TiScSbO6 [P312, #149]
functional: HSE06
calculated direct gap E_g^dir: 4.46 eV
calculated E_g^SOC: 4.37 eV

GeSb2I2 [R-3m, #166]
functional: HSE06+D3
calculated direct gap E_g^dir: 0.96 eV
mass per unit volume: 5.75 g cm⁻³
energy above the lowest-energy combination of other phases: 70 meV/atom

barium bismuth aluminum oxide Ba2BiAlO6 [Fm-3m, #225]
functional: HSE06
calculated direct gap E_g^dir: 1.19 eV

cadmium beryllium selenide Cd4BeSe5 [I-4, #82]
functional: HSE06
calculated direct gap E_g^dir: 1.97 eV

Pb2SiS4 [Fddd]
functional: r2SCAN+rVV10
calculated direct gap E_g^dir: 1.71 eV

AuBiPb2SrS5 [Cm, #8]
functional: HSE06
calculated direct gap E_g^dir: 1.82 eV

magnesium zinc sulfide Mg3ZnS4 [P3m1, #156]
functional: HSE06
calculated direct gap E_g^dir: 3.89 eV
mass per unit volume: 2.51 g cm⁻³
energy above the lowest-energy combination of other phases: 20 meV/atom

beryllium thorium oxide BeThO3 [Pm-3m, #221]
functional: HSE06
calculated direct gap E_g^dir: 4.02 eV

In2CuPSe2 [I-4m2, #119]
functional: HSE06
calculated direct gap E_g^dir: 0.78 eV

SnHg2Ag3CsAs4Se12 [C2, #5]
functional: HSE06
calculated direct gap E_g^dir: 1.78 eV
calculated E_g^SOC: 1.74 eV

Be2SiP2Se [I-4m2, #119]
functional: r2SCANh
calculated direct gap E_g^dir: 2.18 eV
mass per unit volume: 3.08 g cm⁻³
energy above the lowest-energy combination of other phases: 10 meV/atom

SbTeI [R-3]
functional: HSE06+D3
calculated direct gap E_g^dir: 1.30 eV
mass per unit volume: 5.50 g cm⁻³
energy above the lowest-energy combination of other phases: 70 meV/atom
observed: SbTeI (orthorhombic): density 5.96 g/cm³ (X-ray density)

Ga3InMg4Sb4Se4 [P3m1, #156]
functional: HSE06
calculated direct gap E_g^dir: 0.50 eV

Ag3AsO4 [P-43n, #218]
functional: HSE06
calculated direct gap E_g^dir: 1.38 eV
calculated E_g^SOC: 1.22 eV
observed: band gap 1.55 eV (powder, diffuse reflectance), band gap 1.6 eV (powder)

TaK2SbO6 [R3, #146]
functional: r²SCAN
calculated direct gap E_g^dir: 3.36 eV

AlBe2Si3O5N3 [Pm, #6]
functional: HSE06
calculated direct gap E_g^dir: 5.15 eV